Simulation summary

* L12 PdCu3 (space group Pm-3m, cubic), +1% isotropic strain within the (111) plane: PET-OMAD-S (machine-learned potential) atomic volume 12.4 Å3/atom [experiment: unstrained PdCu3 (Pm-3m): volume 12.56 Å³/atom (diffraction)]
* MnFe (space group Pm-3m, cubic): revTPSS atomic volume 10.7 Å3/atom
* Pb4C3Ge (space group Amm2, orthorhombic): GGA-PBEsol atomic volume 21.6 Å3/atom
* ordered In0.5Al0.5N (space group Pna2_1, orthorhombic): GGA-PBEsol atomic volume 12.7 Å3/atom
* pre-perovskite PbTiO3 (space group I4/m, tetragonal): GGA-PBEsol atomic volume 14.5 Å3/atom [experiment: volume 14.65 Å³/atom (293 K, diffraction)]
* La2O3 (space group Pnma, orthorhombic): GGA-PBE atomic volume 16.2 Å3/atom [experiment: La2O3 (Ia-3): volume 18.62 Å³/atom (diffraction)]
* Gd2Ni14Sn3 (space group R3m, rhombohedral): PBE+U atomic volume 14.2 Å3/atom
* HfGeO4 (space group P-4m2, tetragonal): MACE-MPA-0 (machine-learned potential) atomic volume 10.8 Å3/atom [experiment: HfGeO4 (I41/a): volume 10.34 Å³/atom (diffraction)]
* Cs2Mn6O7 (space group P4_2/mnm, tetragonal): PBE+U atomic volume 15.9 Å3/atom
* TaW2SiGe5 (space group Cm): GGA-PBEsol atomic volume 15.0 Å3/atom
* HfSnS4 (space group P-3m1, trigonal), +0.5% uniaxial strain parallel to [11-20]: PET-OMat-S+D3(BJ) (machine-learned potential) atomic volume 22.1 Å3/atom
* ScInGa2O6 (space group R3, rhombohedral): GGA-PBEsol atomic volume 10.9 Å3/atom
* TiWRuPt (space group P4mm, tetragonal): r²SCAN atomic volume 15.3 Å3/atom
* TaGe (space group F-43m, cubic): optB88-vdW atomic volume 25.1 Å3/atom
* AlCo6InN2 (space group P4/mmm, tetragonal): PET-OMat-S (machine-learned potential) atomic volume 10.9 Å3/atom
* ordered Ge0.25Sn0.75O2 (space group P2/m, monoclinic): GGA-PBEsol atomic volume 11.4 Å3/atom
* CoCu (space group Cm, monoclinic): GGA-PBE atomic volume 11.5 Å3/atom
* ordered Sr0.5Ca0.5O (space group P-6m2, hexagonal), +1% uniaxial strain parallel to [1-100]: PET-OMAD-S+D3(BJ) (machine-learned potential) atomic volume 14.6 Å3/atom
* rock-salt PbSe (space group Fm-3m, cubic), -1% isotropic strain within the (001) plane: GGA-PBEsol atomic volume 28.5 Å3/atom [experiment: unstrained PbSe (Fm-3m): volume 28.71 Å³/atom (diffraction)]
* CeC3O6H3 (space group R3m, rhombohedral), +2% isotropic strain within the (0001) plane: MACE-MPA-0 (machine-learned potential) atomic volume 10.9 Å3/atom [experiment: unstrained CeC3O6H3 (R3m): volume 10.49 Å³/atom (296 K, diffraction)]
* ZnAl2O4 spinel, -2.4% isotropic strain within the (001) plane: rigid-ion Morse (force field) atomic volume 9.2 Å3/atom [experiment: unstrained ZnAl2O4 (Fd-3m): volume 9.46 Å³/atom (diffraction)]
* wurtzite SiC, wurtzite starting geometry: GGA-PBE atomic volume 10.5 Å3/atom [experiment: volume 10.34 Å³/atom (diffraction)]
* half-Heusler LiAuSb: GGA-PBE atomic volume 22.2 Å3/atom
* CdCl2 (space group R-3m, rhombohedral): PET-OMat-S+D3(BJ) (machine-learned potential) atomic volume 25.2 Å3/atom [experiment: volume 24.94 Å³/atom (diffraction)]